First-principles data

## Tl2AgSbCl6 [P2_1/c]
r2SCAN+rVV10 results
calculated bandgap: 2.0 eV

## Fe4OF7 [Cc]
r2SCAN+U results
electric field gradient V_zz at O: -3.73 ×10²¹ V/m²
η_Q(O): 0.16
O quadrupolar coupling magnitude: 2.31 MHz
highest-frequency O NQR line: 0.689 MHz

## La3InTe2 [Immm]
r2SCAN+rVV10 results
ρλ along the worst axis: 72.5 ×10⁻¹⁶ Ω m²

## Y3Mg2Pd2 [Cmmm]
DFT (r2SCAN) results
G: 25.9 GPa
Young's modulus of elasticity: 67.7 GPa
Poisson's ratio: 0.31
crystallographic density D_x: 5.12 g/cc
bulk modulus: 57.7 GPa
universal anisotropy index A^U: 2.1

## CeHg2Co3F12 [C2/m]
r2SCAN+U shifted to the HSE06 gap results
calculated absorption edge offset above E_g: 0.28 eV
E_onset (direct absorption, α = 10/μm): 2.34 eV
α_dir(589 nm): 5.8 per μm
photovoltaic efficiency limit of a 0.5 μm film from direct optical transitions: 24.5 %

## NbOBr2 [C2]
r2SCAN + SOC results
spin-orbit-induced spin splitting in the valence band: 0.00 meV
spin-splitting energy ΔE (CB): 3 meV

## NiHfF6 [R-3]
r2SCAN+U results
compression modulus: 15 GPa

## Rb3AuSe2 [R-3c]
r2SCAN+rVV10 results
E_form: -1.1 eV/atom

## BaPdSi2 [Cmcm]
DFT (r2SCAN) results
plasma energy ħω_p: 4.36 eV
r.m.s. Fermi speed: 5.32 ×10⁵ m/s
ρ·λ: 14.7 ×10⁻¹⁶ Ω m²
ω_p,min: 2.44 eV
ω_p,max: 5.55 eV
ρλ product along the best axis: 9.09 ×10⁻¹⁶ Ω m²

## sodium lutetium sulfide (NaLuS2) [R-3m]
DFT (r2SCAN) results
energy separation between the two highest valence bands: 0.00 eV

## Sr2HfZrP4 [P2/m]
DFT (r2SCAN) results
elastic modulus c44: 68.2 GPa
elastic modulus c55: 67.8 GPa
elastic modulus c66: 55.9 GPa
elastic modulus c15: -21.9 GPa
elastic modulus c25: 21.9 GPa
elastic modulus c35: 0.1 GPa

## Rb4FeS4 [P4_2/nmc]
r2SCAN+rVV10 results
electric field gradient V_zz at Rb: 3.45 ×10²¹ V/m²
η_Q(Rb): 0.19
Rb quadrupolar coupling magnitude: 11.1 MHz
highest-frequency Rb NQR line: 5.61 MHz
electric field gradient V_zz at Fe: 0.97 ×10²¹ V/m²
η_Q(Fe): 0.00

## NaScTe2 [R-3m]
r2SCAN+rVV10 results
calculated bandgap: 0.9 eV
measured: band gap 1.2 eV (powder, optical absorption)

## iron(II) titanate (FeTiO3) [Cmcm]
r2SCAN+U results
volume: 15 A^3/atom
measured: FeTiO3 (R-3): volume 10.53 Å³/atom (diffraction)

## Sc3Se [Pnma]
DFT (r2SCAN) results
compression modulus: 68 GPa

## Sc2MgRh3 [P-3m1]
DFT (r2SCAN) results
average Bader volume per Sc atom: 9.9 Å^3
average Bader volume per Mg atom: 5.3 Å^3
average Bader volume per Rh atom: 23.4 Å^3

## BiHfSbO6 [P-31c]
DFT (r2SCAN) results
average net Bader charge per Bi atom: 2.10 e
average net Bader charge per Hf atom: 2.71 e
average net Bader charge per Sb atom: 3.05 e
average net Bader charge per O atom: -1.31 e

## Ca2Sc2Sb2P [I4/mmm]
r2SCAN+rVV10 results
density of states at the Fermi level: 0.60 per eV per atom

## Cs2ZnI2Br2 [Ama2]
r2SCAN+rVV10 results
I quadrupolar coupling magnitude: 536 MHz
highest-frequency I NQR line: 161 MHz

## Ba4Mg3In2 [C2/m]
DFT (r2SCAN) results
ρλ along the worst axis: 73.2 ×10⁻¹⁶ Ω m²
transport spin polarisation: 0.0 %

## Sc2Co3Rh [P6_3/mmc]
DFT (r2SCAN) results
distance between nearest cobalt atoms: 2.35 Å
shortest Co–Rh bond length: 2.58 Å
shortest Sc–Rh bond length: 2.85 Å

## LaAg4Al [Cmmm]
DFT (r2SCAN) results
La 5d PDOS per atom integrated over occupied states: 2.3
centroid of the occupied La 5d PDOS (E_F = 0): -2.10 eV
La 4f PDOS per atom integrated over occupied states: 0.1
centroid of the occupied La 4f PDOS (E_F = 0): -2.27 eV
Ag 4d PDOS per atom integrated over occupied states: 9.8
centroid of the occupied Ag 4d PDOS (E_F = 0): -5.11 eV

## K2PbNpS4 [P2/m]
r2SCAN+rVV10 results
average net Bader charge per K atom: 0.81 e
average net Bader charge per Pb atom: 1.05 e
average net Bader charge per Np atom: 2.04 e
average net Bader charge per S atom: -1.18 e

## Ag2CuF4 [Cmmm]
r2SCAN+U results
net magnetic moment μ: 0.1 μB per atom